Computed values

compound & space group & case & theory & result & measured \\
\hline
SnSi5Ge6 & P3m1 & +3% biaxial strain in the (0001) plane & r2SCAN & total energy per atom referenced to zero strain 21.97 meV atom⁻¹; average of the two in-plane principal stresses (tension taken as positive) 4.988 GPa & - \\
manganese diboride (MnB$_2$) & No. 191 & at a pressure of 10 GPa & LDA & density of states N(E) averaged over approximately E$_F$ ± 0.4 eV 0.325 states/eV per atom; maximum atom-resolved spin moment 1.858 μB & MnB2 (P6/mmm) at ambient pressure: ordered moment 2.6 μB (for Mn, 77 K) \\
TiHf$_3$N$_4$ & No. 12 & -1.5% biaxial strain parallel to (010) & PET-OMat-S (machine-learned potential) & total energy per atom referenced to zero strain 7.753 meV atom⁻¹; average of the two in-plane principal stresses (tension taken as positive) -7.560 GPa & - \\
Hg$_3$MgS$_4$ & No. 38 & fixed MgCd$_3$S$_4$ cell & PBE & average nearest-neighbor distance 2.516 Å; mean bond length between the Hg site and its 4 nearest neighbours 2.566 Å & - \\
RuHfN$_2$ & No. 123 & - & RPBE & E$_{form}$ -0.4 eV/atom & - \\
SnSi$_{11}$ & No. 8 & at a pressure of 2 GPa & MACE-MPA-0 (machine-learned potential) & cell volume per atom 22 Å3/atom & - \\
Ti$_2$SeS & No. 44 & - & LDA & cell volume per atom 15 Å3/atom & - \\
γ′-Ni3Al & Pm-3m & - & PBE & a-axis length 3.566 Å; density 7.436 g cm⁻³; average nearest-neighbor distance 2.522 Å & a = 3.57 Å (property table), density 7.5 g/cm³ \\
Al$_3$GaO$_6$ & No. 146 & - & PBE0@PBE & computed E$_g$ 7.4 eV & Al3GaO6 (alloy, R-3c): band gap 7.88 eV (film, XPS energy-loss onset) \\
tantalum pentoxide (Ta$_2$O$_5$) & No. 65 & (010) biaxial strain, ε$_∥$ = -1.5%, ε$_⊥$ = 0 & LDA & average nearest-neighbor distance 1.908 Å; min. Ta–1NN distance 1.886 Å; longest center-to-vertex distance in the Ta coordination polyhedron 2.182 Å & - \\
Y2CrN2O2 & P-6m2 & at 3 GPa & PBEsol & a-axis length 3.256 Å; lattice parameter c 9.360 Å; density 5.602 g cm⁻³; average nearest-neighbor distance 2.081 Å; mean bond length between the Y site and its 6 nearest neighbours 2.320 Å & - \\
TiTaC2 & R-3m & on the lattice of HfTaC2 & PBEsol & average nearest-neighbor distance 2.258 Å; mean bond length between the Ti site and its 6 nearest neighbours 2.257 Å & - \\
orthorhombic SiS2 & Ibam & - & PBE+D3(BJ) & computed direct band gap 2.998 eV & - \\
GaAlSb2 & P3m1 & - & SCAN & cell volume per atom 29 Å3/atom & - \\
Sn$_3$Ge$_3$N$_8$ & No. 174 & - & PBEsol & cell volume per atom 14 Å3/atom & - \\
HfZrO$_4$ & No. 115 & - & PBEsol & E$_{form}$ -3.5 eV/atom & - \\